Calculated properties

At the PW91 level, rhombohedral Bi<sub>2</sub>O<sub>6</sub>PbTi [R3, no. 146] (remark: doubtful) shows an electron effective mass m* of 0.85 mₑ.
According to vdW-DF, WNbAl10 [P312] (-1% uniaxial strain along [0001]) (remark: doubtful) has a DOS near E<sub>F</sub> (about ±0.4 eV) of 0.292 states/eV per atom.
According to HSE03, tetragonal InN<sub>3</sub>Sc<sub>2</sub> [I4/mmm, no. 139] (-1% biaxial strain in the (001) plane) has a theoretical direct gap E<sub>g</sub>,dir of 1.422 eV.
According to PBE, Sr3PCl3 [Pm-3m] has an electron effective mass m* of 0.43 mₑ.
At the r²SCAN level, monoclinic Ag<sub>3</sub>Au<sub>2</sub>CuSn<sub>2</sub> [Pm, no. 6] shows a volume per atom of 18.1 Å³ per atom.
At the LDA level, diamond-cubic Ge [Fd-3m] shows a volume per atom of 22.3 Å³ per atom. In experiments on it, the volume is 22.63 Å³/atom (diffraction).
At the r²SCAN level, LiReSbBi [I4/mmm] (remark: doubtful) shows a largest atomic spin magnetic moment of 0.547 Bohr magnetons.
According to PBE+D3(BJ), rhombohedral Au<sub>2</sub>InSb<sub>2</sub>Sn [R3m, no. 160] (-0.75% uniaxial strain along [0001]) has a DOS near E<sub>F</sub> (about ±0.2 eV) of 0.423 states/eV per atom.
According to PET-MAD-S 1.6 (machine-learned potential), Na6SbBi [P-6m2] (+1% uniaxial strain along [0001]) (remark: without LO-TO splitting) has an ω<sub>max</sub>(Γ) of 194 cm⁻¹.
At the PBE+D3(BJ) level, trigonal HfS<sub>4</sub>Sn [P-3m1, no. 164] shows a volume per atom of 22.1 Å³ per atom.
At the rev-vdW-DF2 level, trigonal C<sub>6</sub>Ta<sub>4</sub>VW [P3m1, no. 156] (-2.4% biaxial strain in the (0001) plane) shows a theoretical bandgap of 0.00 eV.
At the PBEsol level, GePb2C2Sn [P3m1] shows a DOS near E<sub>F</sub> (about ±0.2 eV) of 0.397 states/eV per atom.
According to PBE, orthorhombic Cd<sub>2</sub>Co<sub>4</sub>Sm [Fmmm, no. 69] has a volume per atom of 17.3 Å³ per atom.
According to MACE-MPA-0 (machine-learned potential), tetragonal Cd<sub>4</sub>HgSe<sub>5</sub> [I-4, no. 82] has a ΔE<sub>f</sub> of -0.55 eV/atom.
According to WC, LiMoP2O8 [P3] has a largest atomic spin magnetic moment of 0.830 Bohr magnetons.
At the PET-OMat-S (machine-learned potential) level, tetragonal Cs<sub>2</sub>I<sub>6</sub>PbSn [P4/m, no. 83] shows a volume per atom of 49.7 Å³ per atom.
At the r²SCAN level, trigonal AgAsClIn [P3m1, no. 156] (-2% biaxial strain in the (0001) plane) shows a strain perpendicular to the (0001) plane of 1.730 %.
At the rigid-ion Morse (force field) level, orthorhombic GeO<sub>4</sub>Si [Cmmm, no. 65] (+2% biaxial strain in the (100) plane) shows a strain energy E<sub>s</sub> of 11.88 meV atom⁻¹ and a ⟨σ<sub>∥</sub>⟩ (tension positive) of 10.40 GPa.
At the PBE level, monoclinic GaInN<sub>3</sub>Sc [C2/c, no. 15] shows a hole effective mass m<sub>h</sub>* harmonically averaged over directions of 0.860 mₑ, a G<sub>VRH</sub> of 103.2 GPa, an E<sub>Hill</sub> of 260.2 GPa, an ω<sub>max</sub>(Γ) of the simulation cell of 603.5 cm⁻¹ and a total energy with respect to the Imm2-ordered phase of -0.338 meV atom⁻¹.
According to PBE, Pb3S2Se [I4/mmm] (+0.8% biaxial strain in the (001) plane) has a theoretical direct gap E<sub>g</sub>,dir of 0.482 eV.
At the SevenNet-0 (machine-learned potential) level, trigonal AgCu<sub>3</sub>Ta<sub>2</sub> [P3m1, no. 156] shows a K<sub>0</sub> of 132 GPa.
According to PET-OMAD-S (machine-learned potential), monoclinic HfN<sub>2</sub>W [C2/m, no. 12] has a volume per atom of 10.8 Å³ per atom.
According to MS2, Al4As3Sb [Cm] (remark: doubtful: it includes the strain energy of another functional's geometry) has a ΔE<sub>f</sub> of -0.48 eV/atom.
According to PBE, wurtzite gallium nitride has a density of 5.909 g/cm^3, an average nearest-neighbor distance of 1.968 angstrom, an a of 3.219 angstrom, a cell length c of 5.244 angstrom and a mean N-site bond distance (CN = 4) of 1.970 angstrom. In experiments on it, the density is 6.15 g/cm³ (wurtzite) and a = 3.189, c = 5.184 Å (α).
According to GFN1-xTB (tight binding), monoclinic Al<sub>5</sub>BP<sub>6</sub> [Cm, no. 8] has a softest optical mode frequency at q = 0 (negative if unstable) of 96.13 cm⁻¹.
At the PBE level, cubic AsS (arsenic monosulfide) [Fm-3m, no. 225] shows a ΔE<sub>f</sub> of 0.24 eV/atom. Experiment gives AsS (realgar (β)) a formation enthalpy of -33.6 kJ/mol (298 K).
According to HSE06, h-BN [P63/mmc] (+1.5% uniaxial strain along [1-100]) has a theoretical bandgap of 4.73 eV. Experiment gives unstrained BN (hexagonal, P63/mmc) a band gap of 6.4 eV (approximate).
At the PBE level, B-niobium pentoxide (+2% uniaxial strain along [010]) shows a hole effective mass m<sub>h</sub>* harmonically averaged over directions of 2.878 mₑ, a strain energy E<sub>s</sub> of 2.073 meV atom⁻¹ and a stress along the uniaxial loading direction (positive for tension) of 2.897 GPa.
At the PBE0 level, cubic Ge<sub>3</sub>O<sub>8</sub>Ti [P-43m, no. 215] shows a theoretical bandgap of 2.96 eV.
At the PBEsol level, rhombohedral Li<sub>7</sub>NbO<sub>6</sub> [R3, no. 146] shows an a of 5.521 angstrom, a cell length c of 14.54 angstrom, a density of 3.084 g/cm^3, an average nearest-neighbor distance of 1.919 angstrom, a shortest bond length from Nb to its first coordination sphere of 1.982 angstrom and a longest Nb bond length in the first coordination shell of 2.030 angstrom.
According to PBE, SrMn2Sn2 [Cmcm] has a largest atomic spin magnetic moment of 3.350 Bohr magnetons.
According to BLYP, hexagonal molybdenum disilicide has a single-crystal elastic constant C44 of 119.1 GPa, a Poisson's ratio ν<sub>H</sub> in the Hill approximation of 0.209, a polycrystalline P-wave velocity of 7.470 km s⁻¹, a v<sub>t</sub> (polycrystal) of 4.530 km s⁻¹ and an elastic Debye temperature θ<sub>D</sub> of 613.7 K. Measurements on MoSi2 (I4/mmm) find a Poisson's ratio of 0.15 (single crystal, ultrasonic pulse echo at room temperature) and a Debye temperature of 759 K (single crystal, from elastic constants, from pulse-echo elastic constants at room temperature).